ReZrSi [No. 189], (10-10)-oriented surface, slab thickness = 12.0 Å by r2SCAN → theoretical E_gap 0.00 eV
ZnHgTe2 [No. 160] by WC → theoretical E_gap 0.00 eV
BiRu3Hf3As2 [No. 143] by PBE → theoretical E_gap 0.00 eV
HfSiC2 [No. 160], (11-20)-oriented surface, slab thickness = 9.9 Å by HSE06@PBE → theoretical E_gap 1.50 eV
KH [Fm-3m], (110) surface, 7.9 Å film by HSE06 → theoretical E_gap 3.23 eV
VTaC2 [No. 123], (110)-oriented surface, slab thickness = 6.5 Å by revPBE+SOC → theoretical E_gap 0.00 eV
TiO2 [No. 122] by LDA → theoretical E_gap 3.27 eV; vs expt.: TiO2 (anatase, I41/amd): band gap 3.2 eV (bulk value)
SnHfSe2Te2 [No. 10], 2D form, N = 2 layers by r2SCAN → theoretical E_gap 0.00 eV
PbSnSSe [R3m], (11-20) surface, 8.4 Å film by HSE06@PBE → theoretical E_gap 1.40 eV
ZnCd4Te5 [No. 44] by GLLB-SC → theoretical E_gap 1.30 eV; vs expt.: ZnCd4Te5 (alloy, F-43m): band gap 1.57 eV (300 K, optical transmission cut-on)
Mo2W2Ta2As5P [No. 8] by RPBE → theoretical E_gap 0.00 eV
Hg2SeTe [No. 160], (11-20)-oriented surface, slab thickness = 4.5 Å by PBEsol → theoretical E_gap 1.23 eV
In4TeSeS2 [No. 6], 2D form, thickness 1 layer by rev-vdW-DF2 → theoretical E_gap 1.07 eV
TiNbO4 [Cmmm], (100) surface, 13.1 Å film by LDA → theoretical E_gap 0.00 eV
ZrSiO4 [No. 119] by RPBE → theoretical E_gap 3.39 eV; vs expt.: ZrSiO4 (body-centred tetragonal, I41/amd): band gap 6.5 eV (approximate)
ZnBaPF [No. 129], (100)-oriented surface, slab thickness = 6.3 Å by HSE06@PBE → theoretical E_gap 1.53 eV
Al2YLaO6 [No. 155] by LAK → theoretical E_gap 5.16 eV
Cu6Ni [No. 12], (100)-oriented surface, slab thickness = 4.1 Å by PBEsol → theoretical E_gap 0.00 eV
Au2Rb2I5Cl [No. 8] by r2SCAN → theoretical E_gap 0.72 eV
GeSiO4 [No. 9] by SCAN → theoretical E_gap 4.72 eV
AsI3 [No. 148] by PBE0 → theoretical E_gap 3.38 eV; vs expt.: band gap 2.31 eV (90 K, indirect, optical absorption)
Mo, (110)-oriented surface, slab thickness = 11.0 Å by PBE → theoretical E_gap 0.00 eV; vs expt.: bulk Mo (Im-3m): band gap 0 eV (a metal, no gap)
hexagonal close-packed Rh, (0001)-oriented surface, slab thickness = 4.4 Å by PBEsol → theoretical E_gap 0.00 eV; vs expt.: bulk Rh (Fm-3m): band gap 0 eV (a metal, no gap)
vacancy-ordered double perovskite Rb2ZrCl6 [Fm-3m] by r2SCAN → theoretical E_gap 4.01 eV
CdTe by HSE06@PBE → theoretical E_gap 1.50 eV; vs expt.: band gap 1.5 eV (sphalerite, at Γ)
SnGe [No. 166], (11-20)-oriented surface, d_slab = 8.5 Å, hydrogen termination by LDA → theoretical E_gap 0.49 eV
t-HfO2, (100)-oriented surface, slab thickness = 14.2 Å by HSE06@PBE → theoretical E_gap 5.57 eV; vs expt.: bulk HfO2 (phase not stated): band gap 5.65 eV (indirect)
AgLaO2 [No. 166], (11-20)-oriented surface, slab thickness = 3.8 Å by HSE06@PBE → theoretical E_gap 4.02 eV
Rb2ClI [No. 123], (110)-oriented surface, slab thickness = 14.6 Å by HSE06@PBE → theoretical E_gap 4.36 eV
YNaS2 [No. 166], (11-20)-oriented surface, slab thickness = 8.0 Å by HSE06@PBE → theoretical E_gap 3.58 eV; vs expt.: YNaS2 (R-3m): band gap 4.01 eV (doped, band edge in photoluminescence excitation)
Ge [P43212], (001) surface, 7.1 Å film, hydrogen-capped by HSE06@PBE → theoretical E_gap 2.04 eV
4H-SiC [P63mc], (10-10) surface, 10.7 Å film, hydrogen-capped by HSE06 → theoretical E_gap 3.56 eV; vs expt.: bulk SiC (4H, P63mc): band gap 3.23 eV (approximate)